Calculated properties

Compound & Space group & Case & Theory & Formation energy per atom [eV per atom] & observed \\
\hline
LuAgSe$_2$ & R$\bar{3}$m & - & r²SCAN & -1.29 & - \\
Ca$_2$ZnN$_2$ & I4/mmm & - & r2SCAN+rVV10 & -0.91 & formation enthalpy = -378.9 kJ/mol (powder, high-temperature oxide melt drop solution calorimetry) \\
MgMo2O7 & R-3 & - & r²SCAN & -2.31 & - \\
MnNb$_2$TeS$_3$ & Pc & - & r2SCAN+rVV10 & -1.07 & - \\
CuAl2PN4 & Pmn21 & - & r²SCAN & -1.00 & - \\
niobium(IV) chloride (NbCl$_4$) & C2/m & - & GGA-PBE & -1.35 & NbCl4 (orthorhombic): formation enthalpy = -694.5 kJ/mol (298 K) \\
Sr2FeRuO6 & P-1 & - & r²SCAN & -2.17 & - \\
corundum-type dithallium trioxide & - & no spin & GGA-PBE & -0.61 & Tl2O3 (C-M2O3 type, Ia-3): formation enthalpy = -395 kJ/mol, or -0.819 eV/atom (298 K) \\
TaMnFeBe & F$\bar{4}$3m & - & r²SCAN & 0.06 & - \\
PbSb2O6-type strontium metaantimonate & P$\bar{3}$1m & - & r2SCAN+U & -2.18 & - \\
Li$_3$Zn$_2$ScS$_5$ & P3m1 & - & r²SCAN & -1.43 & - \\
V$_2$ReMn & Fm$\bar{3}$m & - & r²SCAN & -0.31 & - \\
NaFeAlH6 & F-43m & - & GGA-PBE & -0.07 & - \\
Fe2VS4 & P-1 & - & r²SCAN & -0.73 & - \\
V$_2$H$_2$O & C2/m & - & r²SCAN & -1.00 & - \\
ScZrSiP & Cmcm & - & r²SCAN & -1.27 & - \\